First-principles data

Within DFT-r2SCAN, cubic Fe₂NiGa (F-43m, no. 216) is found to have a maximum local magnetic moment of 2.86 Bohr magnetons, a spontaneous magnetization of 1.32 T, a spin polarization ratio at the Fermi energy (absolute value) of 11 % and a lowest energy among non-FM spin configurations, referenced to FM of 101 meV per magnetic atom. In the lab, it shows a saturation moment per atom of 1.222 μB (inverse Heusler, Hg2CuTi type, SQUID magnetometry).
cubic CeAl₃₁N₃₂ (P-43m, no. 215) was studied in DFT-r2SCAN (remark: the magnetic order is undecided), where its maximum local magnetic moment equals 0.74 Bohr magnetons, its spontaneous magnetization equals 0.02 T and its lowest energy among non-FM spin configurations, referenced to FM equals 0.0 meV per magnetic atom.
Within DFT-r2SCAN, tetragonal TiAu₃ (I4/mmm, no. 139) is found to have a maximum local magnetic moment of 0.80 Bohr magnetons, a spontaneous magnetization of 0.00 T, a spin polarization ratio at the Fermi energy (absolute value) of 0.00 % and a lowest energy among non-FM spin configurations, referenced to FM of -30 meV per magnetic atom.
Within DFT-r2SCAN, monoclinic MnRuTe₄ (P2/m, no. 10) is found to have a maximum local magnetic moment of 4.07 Bohr magnetons, a spontaneous magnetization of 0.00 T, a spin polarization ratio at the Fermi energy (absolute value) of 0.00 % and a lowest energy among non-FM spin configurations, referenced to FM of -34 meV per magnetic atom.
monoclinic Ag₂₃SnTcSb₇O₃₂ (C2, no. 5) was studied in DFT-r2SCAN, where its maximum local magnetic moment equals 1.67 Bohr magnetons, its spontaneous magnetization equals 0.00 T and its lowest energy among non-FM spin configurations, referenced to FM equals -8 meV per magnetic atom.
orthorhombic Fe₂Cu (Fmmm, no. 69) was studied in DFT-r2SCAN (remark: the magnetic order is undecided), where its maximum local magnetic moment equals 2.85 Bohr magnetons, its spontaneous magnetization equals 0.00 T, its spin polarization ratio at the Fermi energy (absolute value) equals 0.00 % and its lowest energy among non-FM spin configurations, referenced to FM equals -1 meV per magnetic atom.
cubic FeCo (Fd-3m, no. 227) was studied in DFT-r2SCAN, where its maximum local magnetic moment equals 2.86 Bohr magnetons, its spontaneous magnetization equals 2.40 T, its spin polarization ratio at the Fermi energy (absolute value) equals 59 % and its lowest energy among non-FM spin configurations, referenced to FM equals 269 meV per magnetic atom. Measurements on FeCo (Pm-3m) find an ordered moment of 2.8 μB (for Fe, ordered alloy, approximate, neutron diffraction and magnetization). Measurements on FeCo (phase not stated) find a saturation magnetisation of 2.45 T (Permendur, nominal 50% Co).
Within DFT-r2SCAN, cubic Ti₃Cd (Pm-3n, no. 223) is found to have a maximum local magnetic moment of 0.51 Bohr magnetons, a spontaneous magnetization of 0.00 T, a spin polarization ratio at the Fermi energy (absolute value) of 0.00 % and a lowest energy among non-FM spin configurations, referenced to FM of -13.9 meV per magnetic atom.
CuAl2-type FeSn₂ was studied in DFT-r2SCAN, where its maximum local magnetic moment equals 2.50 Bohr magnetons, its spontaneous magnetization equals 0.00 T, its spin polarization ratio at the Fermi energy (absolute value) equals 0.00 % and its lowest energy among non-FM spin configurations, referenced to FM equals -63 meV per magnetic atom. Experiment gives it an ordered moment of 1.64 μB (C16 (CuAl2 type), for Fe, 5 K).
Within DFT-r2SCAN, rhombohedral Y₂NF (R-3m, no. 166) (remark: the magnetic order is undecided) is found to have a maximum local magnetic moment of 0.16 Bohr magnetons, a spontaneous magnetization of 0.00 T, a spin polarization ratio at the Fermi energy (absolute value) of 0.00 % and a lowest energy among non-FM spin configurations, referenced to FM of -1.9 meV per magnetic atom.
cubic PaCoSn (F-43m, no. 216) was studied in r2SCANh, where its maximum local magnetic moment equals 1.06 Bohr magnetons and its spontaneous magnetization equals 0.00 T.
triclinic MnGa₃Nb₁₂O₃₅F (P1, no. 1) was studied in DFT-r2SCAN (remark: the magnetic order is undecided), where its maximum local magnetic moment equals 4.07 Bohr magnetons, its spontaneous magnetization equals 0.09 T and its lowest energy among non-FM spin configurations, referenced to FM equals -1 meV per magnetic atom.